{"formula": "ZnCdS2Cl", "sg": "P-3m1, No. 164", "xc": "rev-vdW-DF2", "density ρ [g/cm3]": 4.10, "energy above the lowest-energy combination of other phases [meV/atom]": 156}
{"formula": "intermetallic Ta3Nb3Sn2", "sg": "R-3, No. 148", "xc": "PBE", "ΔEf [eV per atom]": -0.10}
{"formula": "potassium ferrite", "sg": "Pna21, No. 33", "xc": "r2SCAN", "computed VBM–CBM gap [eV]": 2.75}
{"formula": "intermetallic GdRh2Al3", "sg": "P6/mmm, No. 191", "xc": "r2SCAN", "density ρ [g/cm3]": 7.16, "energy above the lowest-energy combination of other phases [meV/atom]": 47, "atomization energy per atom [eV per atom]": 5.19, "density of states at the Fermi level [per eV per atom]": 0.40}
{"formula": "intermetallic Ba2HgSn", "sg": "Fm-3m, No. 225", "xc": "HSE06", "computed smallest valence-to-conduction band separation at the same k-point [eV]": 0.43}
{"formula": "gold tantalum telluride (AuTaTe3)", "sg": "Cmcm, No. 63", "xc": "PBE", "computed VBM–CBM gap [eV]": 0.00}
{"formula": "LuFe4Al8", "sg": "I4/mmm", "xc": "PBE", "net magnetic moment μ [μB/atom]": 0.00}
{"formula": "sodium manganese nitride (NaMn2N2)", "sg": "I4/mmm, No. 139", "xc": "r2SCAN", "remark": "the magnetic order is undecided", "maximum local moment m_max [μB]": 2.96, "Js [T]": 0.00, "magnitude of the spin polarisation of the Fermi-level density of states [%]": 0.0}
{"formula": "CuV2O6", "sg": "I4122", "measured": "CuV2O6 (triclinic, P-1): ordered moment = 0.72 μB (for Cu, 0 K, powder neutron diffraction with NMR extrapolation)", "xc": "r²SCAN+U", "maximum local moment m_max [μB]": 0.66, "Js [T]": 0.04, "E(lowest non-FM order) − E(FM) [meV per magnetic atom]": 1}
{"formula": "ZrKCs2OF5", "sg": "I4mm, No. 107", "xc": "r2SCAN", "ΔEf [eV per atom]": -3.39}
{"formula": "intermetallic Pd2AgGa", "sg": "Immm, No. 71", "xc": "r2SCAN", "ΔEf [eV per atom]": -0.45}
{"formula": "lithium barium phosphide (LiBaP)", "sg": "P-6m2, No. 187", "xc": "G0W0 with the Wannier-Mott model (from r²SCAN)", "lowest direct excitonic transition energy from G₀W₀ and the Bethe–Salpeter equation [eV]": 1.49}
{"formula": "calcium superoxide", "sg": "P42/mnm, No. 136", "xc": "r2SCAN", "ΔEf [eV per atom]": -1.17}
{"formula": "Fe3Pt", "sg": "P4/mbm", "measured": "Fe3Pt (Cu3Au type, Pm-3m): saturation moment per atom = 2.24 μB (0 K, ordered state); Fe3Pt (Pm-3m): ordered moment = 2.7 μB (for Fe)", "xc": "r2SCAN", "maximum local moment m_max [μB]": 3.11, "Js [T]": 2.07, "magnitude of the spin polarisation of the Fermi-level density of states [%]": 59, "E(lowest non-FM order) − E(FM) [meV per magnetic atom]": 130}
{"formula": "Li2CrO3", "sg": "Ama2", "xc": "r²SCAN+U", "maximum local moment m_max [μB]": 1.56, "Js [T]": 0.00, "E(lowest non-FM order) − E(FM) [meV per magnetic atom]": -2}
{"formula": "intermetallic Y2MgCd", "sg": "Fm-3m, No. 225", "case": "without spin polarization", "xc": "r2SCAN", "cell volume per atom [A^3/atom]": 26.8}
{"formula": "K2OsBr4F2", "sg": "I4/mmm", "xc": "r²SCAN+rVV10", "cell volume per atom [A^3/atom]": 25.8}
{"formula": "lead tungsten oxide (Pb3WO6)", "sg": "C2, No. 5", "xc": "r2SCAN", "computed smallest valence-to-conduction band separation at the same k-point [eV]": 2.50}
{"formula": "cesium aluminum oxide (Cs3Al7O12)", "sg": "R3m, No. 160", "xc": "r2SCAN", "density ρ [g/cm3]": 4.09, "atomization energy per atom [eV per atom]": 5.66}
{"formula": "Ni2AsSe", "sg": "P-6m2", "xc": "PBE", "cell volume per atom [A^3/atom]": 15.0}
{"formula": "thallium indium arsenide (Tl6InAs3)", "sg": "P21/m, No. 11", "xc": "r²SCAN+rVV10", "density ρ [g/cm3]": 9.04, "atomization energy per atom [eV per atom]": 2.61, "density of states at the Fermi level [per eV per atom]": 0.03}
{"formula": "ZrSiSb", "sg": "P4/nmm, No. 129", "xc": "r2SCAN", "cell volume per atom [A^3/atom]": 20.4}
{"formula": "LaCoO3", "sg": "R-3c", "measured": "formation enthalpy = -1232 kJ/mol (powder, 298.15 K, acid solution calorimetry); LaCoO3 (Pm-3m): volume = 11.15 Å³/atom (diffraction)", "xc": "the learned potential PET-OMATPES, at its own relaxed structure and not DFT's", "volume V after geometry optimisation with a machine-learned force field [A^3/atom]": 11.15, "MLIP formation energy (MLIP-relaxed structures) [eV per atom]": -2.549, "ΔE_MLIP vs. competing phases (all phases MLIP-relaxed) [meV/atom]": -21}
{"formula": "barium strontium lead oxide (Ba2SrPb2O7)", "sg": "Pca21, No. 29", "xc": "r2SCAN", "net magnetic moment μ [μB/atom]": 0.00}